DFT results

At the hybrid DFT (HSE06) level, Ag₂HgSnS₂Se₂ (C2, #5) shows a calculated E_gap of 0.71 eV. According to DFT (PBEsol), Zr₂GeSnO₈ (I-4, #82) has a calculated E_gap of 3.50 eV. According to DFT (PBEsol), CaTiPt2Ga (I-4m2) has a calculated E_gap of 0.00 eV. According to hybrid DFT (HSE06), Sc₂SbBi (P6₃/mmc, #194) (+1.5% biaxial strain in (0001), no Poisson relaxation) has a calculated E_gap of 0.00 eV. At the DFT (PBEsol) level, CaIrSn (P4/nmm, #129) (P = 3 GPa) shows a calculated E_gap of 0.00 eV. According to HISS, NbCr₂C₂ (R-3m, #166) (+1.5% axial strain along [1-100] at fixed cross-section) has a calculated E_gap of 0.00 eV. At the HSE06+D3(BJ) level, ordered Ta₀.₅Nb₁.₅Se (P4mm, #99) (+1.5% isotropic strain within the (001) plane) shows a calculated E_gap of 0.00 eV. At the DFT (r2SCAN) level, Pb₂SnS₃ (Immm, #71) (+1% isotropic strain within the (010) plane) shows a calculated E_gap of 0.26 eV. According to DFT (r2SCAN), SrPbCu₂As₂ (P-3m1, #164) (in the SrBaCu₂As₂ lattice) has a calculated E_gap of 0.00 eV. At the DFT (PBEsol) level, Ir₂RhCo₂ (Cmcm, #63) shows a calculated E_gap of 0.00 eV. At the hybrid DFT (HSE06) level, Li₄Ag₄SeS₃ (Cm, #8) shows a calculated E_gap of 1.83 eV. According to hybrid DFT (HSE06), Zn2As2O7 (C2/c) has a calculated E_gap of 4.18 eV. At the hybrid DFT (HSE06) level, ZrPt₂S₅Se (Cm, #8) shows a calculated E_gap of 1.13 eV. According to hybrid DFT (HSE06), delafossite PdCoO2 (R-3m) (+1.5% uniaxial strain along [1-100]) has a calculated E_gap of 0.00 eV. Experimentally, unstrained PdCoO2 (R-3m) has a band gap of 0 eV (a metal, no gap). At the WC level, Au₂Cu (I4/mcm, #140) shows a calculated E_gap of 0.00 eV. According to HSEsol, Ba₂Zn₂SiAl (P-6m2, #187) has a calculated E_gap of 0.00 eV. At the DD-RSH-CAM level, In₂Ga₂AlP₅ (Imm2, #44) shows a calculated E_gap of 2.26 eV. According to hybrid DFT (HSE06), Ru₃CuAl₄ (P4/mmm, #123) has a calculated E_gap of 0.00 eV. According to hybrid DFT (HSE06), CaPdF₆ (Fm-3m, #225) has a calculated E_gap of 4.34 eV. At the DFT-LDA level, BaPbSe₂ (R-3m, #166) shows a calculated E_gap of 1.44 eV. At the HISS level, Ti₂Tl (I4/mmm, #139) shows a calculated E_gap of 0.00 eV. At the hybrid DFT (HSE06) level, PbSi₃C₃Sn (Pm, #6) (-1% isotropic strain within the (001) plane) shows a calculated E_gap of 0.00 eV. According to DFT (PBEsol), MoSi2-type Au2Al (I4/mmm) (+0.8% uniaxial strain along [110]) has a calculated E_gap of 0.00 eV. Experiment gives unstrained Au2Al (phase not stated) a band gap of 0 eV (metallic, no gap). According to DFT (PBEsol), SrAcGaO₄ (I4mm, #107) has a calculated E_gap of 3.34 eV. According to HSE06+D3, NBrCl (P-1) (+1.6% biaxial strain in the (100) plane) has a calculated E_gap of 3.23 eV. At the DFT (r2SCAN) level, In₅GaAs₃P₃ (P3m1, #156) shows a calculated E_gap of 0.33 eV. According to HSE06+D3, SeS (P1, #1) (+3% biaxial strain in (010), no Poisson relaxation) has a calculated E_gap of 2.49 eV. According to r²SCAN0, MgSbTe₂Br (C2/m, #12) (in the MgSbSe₂Br lattice) has a calculated E_gap of 2.29 eV. According to r²SCAN-L, PbGe₂Si₂ (R3m, #160) has a calculated E_gap of 0.00 eV. At the HISS level, IrCu₂ (P-3m1, #164) shows a calculated E_gap of 0.00 eV. According to PBEsol+D3(BJ), H₃OCl (R3m, #160) has a calculated E_gap of 5.46 eV. At the mTASK level, GaAl₂P₂Sb (I-4m2, #119) (uniaxial strain ε = -1.2% along [001]) shows a calculated E_gap of 1.87 eV.